Simulation summary

NaCoF4 in Cmmm
functional: LDA
largest single-site spin moment (m_max): 3.117 Bohr magnetons

InSbTe3, Cl(Te) (next to 3 In and 3 Sb) in a sheet, 1 in 12
functional: PET-OMAD-S (machine-learned potential)
substitutional energy: -0.96 eV

rock-salt scandium monosulfide
functional: LDA
theoretical E_g: 0.00 eV
expt.: band gap = 0 eV (metallic, no gap)

germanium monotelluride, slab cut parallel to the (11-20) plane, about 13 Å thick
functional: HSE06
valence band maximum below the vacuum level: 5.07 eV

Mo3Ag2 in C2/m
functional: r2SCAN
a: 13.51 Å
b lattice parameter: 4.525 Å
lattice parameter c: 2.624 Å
calculated density: 10.43 g cm⁻³
mean NN distance: 2.624 Å
∠(a, c) of the conventional cell: 90.25 deg

211 MAX phase Zr2AlC, (11-20) face, 6.5 Å film
functional: LDA
work function Φ: 3.22 eV

Hf2ZrC3 in P-3m1
functional: PBEsol
mean atomic volume: 12.4 Å³/atom

HfTiSi2 in Pmn21
functional: PBEsol
a: 3.694 Å
b lattice parameter: 6.650 Å
lattice parameter c: 5.107 Å
calculated density: 7.480 g cm⁻³
mean NN distance: 2.517 Å
min. internuclear distance: 2.424 Å